Computed values

Task: estimate the r²SCAN+U result for SrMnO4B (Pnma) (remark: the magnetic order is undecided).
Answer: net moment 0.6 μB/atom

Task: estimate the r²SCAN+rVV10 result for MnHoPS (Cmc2_1).
Answer: density 5.52 g/cm³ and energy above competing phases 103 meV/atom

Q: What does r²SCAN+U give for manganese oxide (Mn5O8) (P4_332)?
A: The shear modulus is 43 GPa and the Young's modulus is 116 GPa.

Task: estimate the r2SCAN result for V3Ti3ScMgN8 (Cm).
Answer: shear modulus 187 GPa and Young's modulus 449 GPa

Task: estimate the r2SCAN result for AlFe4GeO8 (P2_1).
Answer: energy of formation -1.9 eV/atom

Q: What does PBEsol+DMFT at 600 K with a fixed double counting give for KNa2Sc2TiSe6 (P-3m1) (double counting: fixed, bands: pbesol, kelvin: 600)?
A: The magnetic ions' share of the states at the poorer edge of the gap by DMFT, taken as 0 if there is no gap or a wide band sets it is 0.00 %.

Task: estimate the r2SCAN result for lithium barium beryllium boride (Li3Ba3BeB23) (P4mm).
Answer: density 3.61 g/cm³, cohesive energy 5.59 eV/atom and states at Fermi level 0.125 per eV per atom

Task: estimate the r²SCAN+U result for Fe10O13(OH)4·4H2O (C2).
Answer: volume 8 Å³/atom

Q: What does r²SCAN+DMFT at 600 K with a fixed double counting give for scandium titanium nitride (Sc4TiN4) (I4/m)?
A: The magnetic ions' share of the states at the poorer edge of the gap by DMFT, taken as 0 if there is no gap or a wide band sets it is 0.00 %.

Q: What does r²SCAN+U give for V2O3 (P-1)?
A: The computed least direct gap is 1.14 eV.
When V2O3 (C2/c) is measured, the band gap is 0.6 eV (at an unstated temperature).

Q: What does PBEsol+DMFT at 600 K with a fixed double counting give for the Fe-Al compound Fe7Al8 (C222_1)?
A: The magnetic ions' share of the states at the poorer edge of the gap by DMFT, taken as 0 if there is no gap or a wide band sets it is 0.00 %.

Task: estimate the r²SCAN+rVV10 result for Tl10Sb9Te20 (I4/m).
Answer: energy of formation -0.2 eV/atom

Task: estimate the r²SCAN+rVV10 result for the BiPt2KFr3Sb3 (101) surface (Pm) (remark: may be polar).
Answer: surface energy 0.3 J/m2

Task: estimate the r2SCAN result for the (01-11) surface of MnPd2 (P-3m1).
Answer: surface energy 1.4 J/m2

Task: estimate the r²SCAN+rVV10 result for radium antimonide (Ra2Sb) (I4/mmm).
Answer: shear modulus 14 GPa and Young's modulus 34 GPa

Task: estimate the r2SCAN result for barium lanthanum gallium arsenide (BaLa2Ga2As4) (P2_1/c).
Answer: net moment 0.0 μB/atom

Q: What does r²SCAN+U+rVV10 give for molybdenum tribromide (MoBr3) (R-3c)?
A: The shear modulus is 24 GPa and the Young's modulus is 61 GPa.

Task: estimate the r²SCAN+rVV10 result for vanadium molybdenum selenide (V2MoSe6) (P3m1).
Answer: density 6.03 g/cm³, energy above competing phases 4 meV/atom and cohesive energy 4.38 eV/atom

Task: estimate the r²SCAN+rVV10 result for CrTeI (Pmmn).
Answer: energy of formation -0.5 eV/atom

Q: What does r²SCAN+rVV10 give for nickel selenide (Ni2Se3) (P6_3/mmc)?
A: The energy of formation is -0.3 eV/atom.

Q: What does PET-MAD, harmonic, on a structure that the potential relaxed and DFT didn't give for chromium hafnium oxide (CrHfO5) (C222_1)?
A: The lowest optical phonon at Γ (negative if imaginary) by a learned potential is 26 cm⁻¹, the highest phonon at Γ without the LO shift by a learned potential is 977 cm⁻¹, the lowest phonon among the waves that double the cell (negative if imaginary) by a learned potential is 19 cm⁻¹, the most imaginary phonon (negative, or 0 if there is none) by a learned potential is 0 cm⁻¹, the top of the phonon spectrum by a learned potential is 1058 cm⁻¹ and the mean phonon frequency by a learned potential is 406 cm⁻¹.

Task: estimate the r2SCAN result for Mn2BN (P63/mmc).
Answer: bulk modulus 180 GPa

Q: What does r²SCAN+rVV10 give for bismuth zinc zirconium oxide (Bi2ZnZrO6) (P2_1/c)?
A: The volume is 14 Å³/atom.

Q: What does r2SCAN give for MnAl2VS5 (P2/m)?
A: The volume is 20 Å³/atom.